{"formula": "A-site-ordered perovskite EuCu3Mn4O12", "case": "Fe on the Mn site (Fe_Mn), 1/8 substitution", "xc": "DFT-PBEsol", "remark": "not the ground state", "DOS near E_F (about ±0.4 eV) [states/eV per atom]": 0.621, "spin polarization near E_F [%]": 47.09, "total magnetic moment per cell [μB]": 29.56, "maximum local spin moment [μB]": 6.243}
{"formula": "rhombohedral InSbTe2", "sg": "R-3m", "case": "(10-10) facet, slab thickness = 3.8 Å", "xc": "HISS", "calculated electronic band gap [eV]": 0.00}
{"formula": "monoclinic SnGe5Si5C", "sg": "Cm", "xc": "PET-OMat-S (machine-learned potential)", "isotropic shear modulus μ (Hill approximation) [GPa]": 45.02, "isotropic Young's modulus in the Voigt–Reuss–Hill (VRH) scheme [GPa]": 111.8, "highest Gamma-point phonon wavenumber of the calculated cell [cm-1]": 515.2, "enthalpy of mixing ΔH_mix from the Cm end members Sn6Si5C and Ge6Si5C [meV atom⁻¹]": 38.88, "VRH Poisson's ratio": 0.241, "Vickers hardness (empirical model) [GPa]": 6.798}
{"formula": "triclinic CuInBrI3", "sg": "P1", "case": "Se on the I site (Se_I) (site 3 of 3), 1/15 substitution", "xc": "DD-RSH-CAM", "remark": "doubtful", "calculated largest spacing between adjacent energy levels near the Fermi level [eV]": 3.901}
{"formula": "rhombohedral Hf3Zr4N7", "sg": "R3", "case": "neutral Zr vacancy (V_Zr) (site 2 of 2), 28-atom supercell", "xc": "DFT-r2SCAN", "average outward displacement of the defect's nearest neighbors [Å]": 0.077, "maximum displacement of a host atom from its unrelaxed position [Å]": 0.115}
{"formula": "tetragonal Sc2SbO2", "sg": "I4/mmm", "case": "Ge on the Sb site (Ge_Sb), 1/5 substitution", "xc": "DFT (LDA)", "DOS near E_F (about ±0.4 eV) [states/eV per atom]": 0.174}
{"formula": "hexagonal YVN2", "sg": "P63/mmc", "xc": "DFT-r2SCAN", "a-axis length [Å]": 3.098, "lattice parameter c [Å]": 10.71, "calculated density [g/cm^3]": 6.260, "average nearest-neighbor distance [Å]": 2.195, "shortest interatomic contact [Å]": 2.153}
{"formula": "cubic MgRh2Al", "sg": "Fm-3m", "case": "neutral interstitial O (O_i), 32-atom supercell", "xc": "DFT-HSE06", "DOS near E_F (about ±0.4 eV) [states/eV per atom]": 0.218}
{"formula": "Cu4ZnAl", "sg": "C2/m", "case": "(010) surface, 7.0 Å film", "xc": "DFT-PBEsol", "work function Φ [eV]": 4.47}
{"formula": "cubic WRuGe2", "sg": "Fm-3m", "case": "neutral Ru vacancy (V_Ru), 32-atom supercell", "xc": "DFT-PBEsol", "DOS near E_F (about ±0.4 eV) [states/eV per atom]": 0.975}
{"formula": "La6P5S", "sg": "C2/m", "case": "Y substituting for La (site 2 of 2), 1 in 18", "xc": "DFT-HSE06", "ΔE_sub [eV]": 0.12}
{"formula": "monoclinic Cd3PCl3", "sg": "Pm", "case": "N on the P site (N_P), 1/4 substitution", "xc": "r2SCAN+rVV10", "ΔE_sub [eV]": 1.05}
{"formula": "monoclinic RbKSb2S4", "sg": "C2", "xc": "HISS", "calculated electronic band gap [eV]": 2.71}
{"formula": "tetragonal CdIn2GeAs4", "sg": "I-42m", "case": "Sb on the Ge site (Sb_Ge), 1/4 substitution", "xc": "DFT-r2SCAN", "a-axis length [Å]": 6.089, "lattice parameter c [Å]": 11.87, "avg. dopant–NN distance (4 neighbors) [Å]": 2.673, "volume change per atom [%]": 2.362}
{"formula": "NiAs-type IrSn", "sg": "P63/mmc", "case": "(110) surface, 10.4 Å film", "xc": "DFT-PBEsol", "surface energy per unit area [J m⁻²]": 1.37}
{"formula": "rhombohedral MgY2HfO6", "sg": "R3", "case": "neutral Mg-on-Hf antisite defect (Mg_Hf), 40-atom supercell", "xc": "r2SCAN+D3(BJ)", "total magnetic moment per cell [μB]": 2, "maximum local spin moment [μB]": 0.247}
{"formula": "LiCaCoH6", "case": "slab cut parallel to the (110) plane, with a thickness of about 9 Å", "xc": "DFT-HSE06", "calculated electronic band gap [eV]": 4.31}
{"formula": "Be6NiZn", "sg": "R-3m", "xc": "DFT-PBEsol", "lowest optical phonon frequency at Γ (imaginary shown as negative) [cm-1]": 115.5}
{"formula": "stannite Cu2ZnSiTe4", "case": "Ir on the Zn site (Ir_Zn), 1/4 substitution", "xc": "MS-PBEl", "remark": "doubtful: it includes the strain energy of another functional's geometry", "ΔE_sub [eV]": 2.06}
{"formula": "monoclinic Ba2AgIn2", "sg": "C2/m", "case": "Mg on the In site (Mg_In) (3-fold site), 1/12 substitution", "xc": "rev-vdW-DF2", "DOS near E_F (about ±0.4 eV) [states/eV per atom]": 0.604}
{"formula": "orthorhombic ruthenium monoboride", "sg": "Immm", "case": "(010) facet, slab thickness = 9.8 Å", "xc": "r2SCAN+SOC", "DOS near E_F (about ±0.2 eV) [states/eV per atom]": 0.465}
{"formula": "orthorhombic calcium titanate", "sg": "Pnma", "case": "vanadium on the Ti site, 1/8 substitution", "xc": "DFT-r2SCAN", "calculated largest spacing between adjacent energy levels near the Fermi level [eV]": 1.619, "calculated occupied-unoccupied gap [eV]": 0.540, "observed": "undoped CaTiO3 (orthorhombic perovskite, Pnma): band gap 3.5 eV"}
{"formula": "TiNiCu2", "case": "slab cut parallel to the (001) plane, ~10 Å slab cut parallel to {001} of the tetragonal parent structure, with Al occupying the outermost Cu sites", "xc": "optB86b-vdW", "DOS near E_F (about ±0.2 eV) [states/eV per atom]": 0.451}
{"formula": "Ca2MoN3", "sg": "P-1", "case": "(100) surface, 9.8 Å film", "xc": "MVS", "IP [eV]": 2.50}